Computed values

formula & space group & case & method & remark & result & lab value \\
\hline
δ-GaSe & No. 186 & +1% strain applied along the [1$\bar{1}$00] axis & r2SCAN0 & - & calculated band-gap energy 2.64 eV & GaSe (P63mc): band gap 2.3 eV (film, 3 layers, 77 K, scanning tunnelling spectroscopy) \\
ZnAgHf & No. 187 & - & r2SCAN meta-GGA & without LO-TO splitting & maximum zone-center phonon frequency (no LO-TO splitting) 199 cm^-1 & - \\
Zn$_2$Au$_4$YLa$_5$ & No. 107 & - & r2SCAN meta-GGA & - & frequency of the lowest Γ-point optical mode (negative values denote imaginary frequencies) 26.51 cm^-1 & - \\
GaZnCuTi & No. 47 & in the unit cell of TiAuZnGa & MS-B86bl & - & calculated band-gap energy 0.00 eV & - \\
Sn$_2$HfS$_6$ & No. 148 & under an applied pressure of 1 GPa & r2SCAN+D3(BJ) & - & frequency of the lowest Γ-point optical mode (negative values denote imaginary frequencies) 34.61 cm^-1 & - \\
Nb4TaCN4 & P-6m2 & - & DFT (PBEsol) & - & volume 10.8 Å³ per atom & - \\
InBa$_5$ & No. 123 & - & AM05 & doubtful: it includes the strain energy of another functional's geometry & E$_f$ -0.12 eV atom⁻¹ & - \\
Cd$_4$SSe$_2$Te & No. 160 & ε$_{biax}$ = +1% in the (10$\bar{1}$0) plane & Stillinger-Weber (force field) & - & volume 28.7 Å³ per atom & - \\